{"formula": "tetragonal intermetallic Ta2PtCu", "sg": "P4/mmm", "xc": "SevenNet-l3i5 (machine-learned potential)", "lowest q = 0 optical phonon frequency ν_opt (minus sign if imaginary) [cm-1]": 76.13}
{"formula": "tetragonal MgSnO2 (magnesium tin oxide)", "sg": "P4mm", "xc": "LDA+U", "harmonic mean of the directional hole effective masses [m_0]": 1.693}
{"formula": "orthorhombic GaAlN2 (gallium aluminum nitride)", "sg": "Pmn21", "xc": "HSE06@PBE", "computed minimum direct band gap [eV]": 4.283}
{"formula": "otavite (cadmium(II) carbonate)", "case": "biaxially strained by -3.6% in the (10-10) plane", "xc": "r2SCAN", "energy relative to the unstrained structure [meV/atom]": 12.75, "average in-plane stress (tensile positive) [GPa]": -4.984}
{"formula": "1T-platinum(IV) selenide", "sg": "P-3m1", "xc": "r²SCAN+rVV10", "remark": "doubtful", "near-Fermi-level density of states (DOS, window half-width ≈ 0.2 eV) [states/eV per atom]": 0.190, "average Fermi velocity [10⁵ m/s]": 4.291}
{"formula": "orthorhombic Hf3TiS8 (hafnium titanium sulfide)", "sg": "Pmm2", "xc": "PBE", "volume [Å³ per atom]": 27}
{"formula": "orthorhombic intermetallic Ni5Ga3", "sg": "Cmmm", "xc": "r2SCAN", "volume [Å³ per atom]": 12, "experiment": "volume 11.92 Å³/atom (diffraction)"}
{"formula": "monoclinic cadmium sulphite", "sg": "P21/m", "xc": "PBEsol", "enthalpy of formation [eV atom⁻¹]": -1.2}
{"formula": "SnSi3O8", "sg": "C2/m", "xc": "HSE06@PBE", "computed minimum direct band gap [eV]": 5.475}
{"formula": "CaMg2Sb2", "sg": "P-3m1", "xc": "GW (G0W0 from PBE)", "computed minimum direct band gap [eV]": 2.021}
{"formula": "orthorhombic Zr3Ti5Si8 (zirconium titanium silicide)", "sg": "Pmm2", "case": "P = 2 GPa", "xc": "r2SCAN", "volume [Å³ per atom]": 16}
{"formula": "trigonal YAl5N6 (yttrium aluminum nitride)", "sg": "P-3m1", "xc": "PBEsol", "volume [Å³ per atom]": 9}